Calculations on Ti2Cu in I4/mmm with DFT-PBEsol yield an in-plane ρλ product of 15.05 10⁻¹⁶ Ω m² and a c-axis resistivity scaling figure of merit (ρ0λ) of 15.78 10⁻¹⁶ Ω m². With DFT-r2SCAN, we obtain for spinel V2MgO4 (biaxially strained by +3% in the (001) plane, cell otherwise fixed) (remark: not the ground state) a mean density of states in a window of roughly ±0.4 eV centred on EF of 0.489 states/eV per atom, a spin polarisation in the vicinity of the Fermi level of 99.96 %, a highest spin moment of any atom of 1.677 μB, an E(ε) − E(0) of 20.97 meV atom⁻¹ and an avg. in-plane stress (+ = tension) of 9.736 GPa. When V2MgO4 (Fd-3m) is measured, the ordered moment is 0.47 μB (for V, the component along c, at a low temperature, by neutron diffraction, on a single crystal). With vdW-DF-cx, we obtain for Sn3CdSr2 in Cm (remark: doubtful: it includes the strain energy of another functional's geometry) a formation enthalpy of -0.56 eV/atom. Calculations on SnY2CaN in P4/mmm with PET-MAD-S 1.6 (machine-learned potential) yield a G_VRH of 60.63 GPa, an E_Hill of 144.2 GPa, an elastic stiffness constant C11 of 162.4 GPa, an elastic stiffness constant C12 of 51.52 GPa, an elastic stiffness constant C13 of 34.95 GPa and an elastic stiffness constant C33 of 133.9 GPa.